Calculated properties

- hexagonal diamond Si (space group P63/mmc): spline MEAM (force field) volume 20.0 Å³/atom [experiment: Si (Fd-3m): volume 20.02 Å³/atom (diffraction)]
- Cd$_5$ZnS$_2$Se$_4$ (space group No. 156): GGA-PBEsol volume 26.1 Å³/atom
- RuNiSi2 (space group P21): PET-OMat-S (machine-learned potential) volume 12.3 Å³/atom
- ordered CdS$_{0.75}$Te$_{0.25}$ (space group No. 156), under biaxial strain of -1.2% in the (0001) plane: Stillinger-Weber (force field) volume 26.4 Å³/atom